- ordered Cd$_{0.6}$Zn$_{0.4}$Se$_{0.6}$S$_{0.2}$Te$_{0.2}$ (Cm, monoclinic), +1% [010] uniaxial strain: CHGNet 0.3.0+D3(BJ) (machine-learned potential) (remark: without LO-TO splitting) top zone-centre optical mode 241 cm^-1
- Li2TiSe3 (Imm2): r2SCAN total (electronic + ionic) dielectric constant 8.1
- ordered Cs$_{0.5}$K$_{0.5}$CdAs (P$\bar{3}$m1, trigonal): PET-OMat-S+D3(BJ) (machine-learned potential) cell volume per atom 32.0 Å³ per atom
- GaAl3As4 (I-42m): PET-OMAD-S (machine-learned potential) bulk modulus K 66 GPa
- PbSiGe$_{2}$ (C2/m, monoclinic), under uniaxial strain of +3% in the [010] direction, other dimensions fixed: PBEsol wavenumber of the lowest-lying optical phonon at the Brillouin zone centre (negative if imaginary) 31.26 cm^-1
- Al$_{3}$P$_{2}$Bi (P$\bar{4}$m2, tetragonal): r2SCAN0 computed direct band gap 1.608 eV
- Sc3Sn (P63/mmc): r2SCAN cell volume per atom 22.8 Å³ per atom
- Rh$_{4}$S$_{3}$OCl$_{4}$ (P3m1, trigonal): evGW0@r2SCAN computed VBM–CBM gap 1.91 eV
- SrGeF6 (Fm-3m), +2.4% biaxial strain in the (111) plane, other dimensions held: r2SCAN (remark: without LO-TO splitting) top zone-centre optical mode 632 cm^-1
- C$_{2}$BiO$_{3}$ (C2/m, monoclinic), (100)-plane biaxial strain: -0.8%: rVV10 wavenumber of the lowest-lying optical phonon at the Brillouin zone centre (negative if imaginary) 44.34 cm^-1
- K$_{2}$PdCl$_{4}$ (potassium chloropalladite) (P4/mmm, tetragonal): PBEsol (remark: without LO-TO splitting) top zone-centre optical mode 336 cm^-1; vs measured: highest zone-centre phonon 336 cm⁻¹ (vibrational spectroscopy)
- LaIrPt (Imma), on the lattice of LaIrNi: HSE06 density of states within about 0.2 eV of the Fermi energy 0.479 states/eV per atom
- GaBr$_{2}$I (C2/m, monoclinic), at p = 1 GPa: LDA cell volume per atom 31.7 Å³ per atom
- LaZnGe (Imma, orthorhombic): PBEsol wavenumber of the lowest-lying optical phonon at the Brillouin zone centre (negative if imaginary) 59.44 cm^-1, λ 0.468, electron mean free path at 300 K 3.976 nm
- YCu$_{3}$Ga$_{2}$ (Cmmm, orthorhombic): PBEsol cell volume per atom 15.2 Å³ per atom
- Ba2ScBiO6 (R-3), +2% biaxial strain in the (0001) plane, other dimensions held: HSE06 (remark: without LO-TO splitting) top zone-centre optical mode 687 cm^-1
- Hf3Al4B2 (R32): HISS cell volume per atom 15.0 Å³ per atom
- BaRhCl6 (R-3m): r2SCAN ΔE$_{f}$ -1.49 eV/atom
- Hf$_{2}$SnS$_{4}$Se$_{2}$ (Cm, monoclinic): r2SCAN+D3(BJ) average distance from Se to its 3 nearest neighbors 2.678 Å
- BaSe3 (P4/mbm): PBEsol cell volume per atom 25.9 Å³ per atom; vs measured: BaSe3 (P-421m): volume 28.15 Å³/atom (diffraction)
- B$_{5}$N$_{3}$PAs (Imm2, orthorhombic), [001]–[100] shear strain: +1.5%: r2SCAN0 computed VBM–CBM gap 2.12 eV
- ordered Hg$_{0.5}$Cd$_{0.5}$Se$_{0.5}$Te$_{0.25}$S$_{0.25}$ (P1, triclinic): r2SCAN wavenumber of the lowest-lying optical phonon at the Brillouin zone centre (negative if imaginary) 20.92 cm^-1
- Na3O4F (I4/mmm): r2SCAN density of states within about 0.2 eV of the Fermi energy 0.845 states/eV per atom
- SrRu2O6 (P-31m), +2.25% shear strain between [1-100] and [0001]: optB88-vdW (remark: doubtful: the differences between the cells may be largely numerical noise or rounding; without LO-TO splitting) top zone-centre optical mode 637 cm^-1; vs measured: unstrained SrRu2O6 (layered hexagonal, Ru honeycomb, P-31m): highest zone-centre phonon 632.5 cm⁻¹ (powder, 300 K, polarized Raman)